With MACE-MPA-0 (machine-learned potential), we obtain for Zr₂NbCN₂ (space group Cm, #8) (Cm order with 67% unlike pairs) an incompressibility of 234 GPa.

With DFT (PBE), we obtain for a sheet of Pt3SeS5 (+0.75% biaxial strain in its plane) a theoretical E_g^dir of 1.784 eV.

With DFT-LDA, we obtain for ZrWTe₈ (space group P422, #89) (+2.4% uniaxial strain along [110], other dimensions held) a DOS within ~0.2 eV of E_F of 0.290 states/eV per atom.

Calculations on NiO (space group R-3m) (+3% biaxial strain in the (0001) plane) with PW91+U yield a net magnetization of 0.00 μB per atom.

Calculations on Fe₆TeSe₅ (space group R3, #146) (at 4 GPa) with DFT (PBE) yield a relative volume variation of -6.052 %.

Calculations on a sheet of CrAlBr6 (on the lattice of CrFeBr6) with DFT (PBE) yield an electron affinity of 4.87 eV.

Calculations on BaCaTi2O6 (space group P4/mmm) (+0.5% biaxial strain in the (001) plane) with PET-MAD-S 1.6+D3(BJ) (machine-learned potential) yield a lowest zone-center optical phonon frequency (negative if imaginary) of -147.6 cm⁻¹.

With PBEsol0, we obtain for bismuth sulfide (space group R3̄m, #166) (+1.5% biaxial strain in the (0001) plane, other dimensions held) a theoretical band-gap energy of 1.93 eV. Experiment gives unstrained Bi2S3 (phase not stated) a band gap of 1.3 eV (direct, approximate).

With DFT (PBEsol), we obtain for LaYTe₆ (space group Amm2, #38) a DOS within ~0.2 eV of E_F of 0.250 states/eV per atom.

Calculations on Sn₂GePb (space group Pmm2, #25) with DFT (PBEsol) yield a lattice parameter along the a axis of 4.508 Å, a b-axis length of 4.559 Å, a unit-cell parameter c of 6.462 Å, a mass density of 6.468 g/cm3, a mean distance to the closest neighbouring atom of 2.740 Å and a minimum distance from Sn to its nearest neighbors of 2.696 Å.

Calculations on Hf₂ZrTiSi₄ (space group Pm, #6) (-1.6% biaxial strain in the (010) plane) with PET-OMAD-S (machine-learned potential) yield a cell volume per atom of 16.1 Å³/atom.

Calculations on FePSe3 (space group R-3) (-1.2% biaxial strain in the (0001) plane) with PBE+D3(BJ) (remark: doubtful) yield a cell volume per atom of 18.6 Å³/atom. In experiments on unstrained FePSe3 (R3), the volume is 22.43 Å³/atom (diffraction).

Calculations on ordered Si₂.₅Ge₀.₅N₄ (space group Pm, #6) with GFN1-xTB (tight binding) yield a directional harmonic mean hole mass ⟨1/m_h*⟩⁻¹ of 1.849 m₀.

Calculations on Ge7Si3 (space group R3m) (+1.5% biaxial strain in the (0001) plane) with PET-MAD-S 1.6 (machine-learned potential) yield a cell volume per atom of 22.5 Å³/atom.

With SevenNet-l3i5 (machine-learned potential), we obtain for LiZn₂Tl (space group I4/mmm, #139) a formation energy from the elements of -0.03 eV per atom.

Calculations on Ag₅CuGaSn (space group Pmm2, #25) (+1.5% uniaxial strain along [100]) with DFT (PBEsol) yield a DOS within ~0.2 eV of E_F of 0.281 states/eV per atom.

Calculations on Ga2AlAs3 (space group I-4m2) with DFT (PBE) yield a lowest zone-center optical phonon frequency (negative if imaginary) of 71.97 cm⁻¹.

With CHGNet 0.3.0+D3(BJ) (machine-learned potential), we obtain for BST50 (space group P4/mmm, #123) (+3% biaxial strain in the (001) plane) an elastic strain energy of 19.85 meV per atom and a mean biaxial stress (tension positive) of 8.287 GPa.

With MACE-MPA-0 (machine-learned potential), we obtain for Ti3VO8 (space group Cmmm) (-1.2% biaxial strain in the (001) plane) a cell volume per atom of 10.5 Å³/atom.

Calculations on TaNbO₅ (space group Immm, #71) with DFT (PBE) yield a lattice parameter along the a axis of 3.861 Å, a b-axis length of 7.767 Å, a unit-cell parameter c of 13.16 Å, a mass density of 5.957 g/cm3, a mean distance to the closest neighbouring atom of 1.942 Å and a minimum distance from O to its nearest neighbors of 1.908 Å.

Calculations on W₃MoS₃Se₅ (space group P3m1, #156) with vdW-DF-cx yield an effective mass of electrons of 0.61 m₀.

Calculations on K₂TaBiO₆ (space group Fm3̄m, #225) with DFT (PBEsol) yield a Hill-averaged shear modulus G_H of 101.4 GPa, a Hill Young's modulus E_H of 248.9 GPa, an elastic constant C11 of 348.3 GPa, an elastic constant C12 of 54.02 GPa and an elastic constant C44 of 78.71 GPa.

Calculations on tantalum (space group Im3̄m, #229) (at 20 GPa) with DFT (PBE) yield a lattice parameter along the a axis of 3.224 Å, a mass density of 17.93 g/cm3, a mean distance to the closest neighbouring atom of 2.792 Å, a minimum distance from Ta to its nearest neighbors of 2.792 Å, a maximum distance from Ta to its first-shell neighbors of 2.792 Å and a relative volume variation of -8.291 %. Measurements on Ta (Im-3m) at ambient pressure find a density of 16.6 g/cm³ (bulk). Measurements on Ta (bcc, Im-3m) at ambient pressure find a = 3.31 Å.

With PBE+rVV10L, we obtain for ordered IrGe₀.₅Si₀.₅ (space group P2₁, #4) (+0.75% biaxial strain in the (001) plane) (remark: doubtful) a DOS within ~0.2 eV of E_F of 0.122 states/eV per atom.

Calculations on BaCaNb₂O₆ (space group P4/mmm, #123) with DFT-LDA (remark: doubtful) yield a DOS within ~0.2 eV of E_F of 0.244 states/eV per atom.

Calculations on a free-standing 2D crystal of GeBiInS₄ with DFT (PBE) (remark: doubtful) yield an electron affinity of 5.76 eV.

With DFT-LDA, we obtain for Ca₄AsBiO (space group I4mm, #107) (remark: without LO-TO splitting) a top zone-centre optical mode of 399 cm⁻¹.

Calculations on rock-salt rubidium fluoride (-2% biaxial strain in the (110) plane) with PBE+D4 yield a cell volume per atom of 22.9 Å³/atom. In experiments on unstrained RbF (Fm-3m), the volume is 22.43 Å³/atom (diffraction).

Calculations on purple plague (AuAl2) (space group Fm-3m) (-1.6% uniaxial strain along [001]) with PET-OMat-S (machine-learned potential) yield an elastic strain energy of -0.065 meV per atom and a σ (uniaxial, tension positive) of 0.054 GPa.

With DFT (PBE), we obtain for Ta₂CN (space group C2/m, #12) a cell volume per atom of 11.0 Å³/atom.

With WC, we obtain for a sheet of Hf2SnS6 an electron affinity of 5.48 eV.

With DFT (PBE), we obtain for PbGeSTe (space group Pmmn, #59) a theoretical E_g^dir of 0.492 eV.